Ti4Ni2O (Fd-3m): theory against experiment

Lattice constant a: calculated: PBE+D3 11.18 Å; LAK 11.43 Å; DFT-PBEsol 11.18 Å; optB88-vdW 11.29 Å; rev-vdW-DF2 11.25 Å; PBE0 11.28 Å; MS2 11.26 Å; DFT-r2SCAN 11.28 Å; DFT-HSE06 11.27 Å; DFT-PBE 11.33 Å; rVV10 11.37 Å; HSE06+D3 11.09 Å; r2SCAN0 11.26 Å; r2SCANh 11.27 Å | lab: 11.3 Å (E9_3); 11.328 Å (diffraction)
Volume: calculated: DFT-PBE 12.98 Å³/atom; DFT (LDA) 12.1 Å³/atom; optB88-vdW 12.85 Å³/atom; DFT-HSE06 12.79 Å³/atom; DFT-r2SCAN 12.83 Å³/atom; B3LYP 13.15 Å³/atom; PBE0 12.81 Å³/atom; r2SCAN+D4 12.73 Å³/atom; optB86b-vdW 12.68 Å³/atom; LAK 13.34 Å³/atom; r2SCANh 12.77 Å³/atom; DFT-PBEsol 12.48 Å³/atom; revTPSS 12.6 Å³/atom; vdW-DF3-opt2 12.67 Å³/atom | lab: 12.98 Å³/atom (diffraction)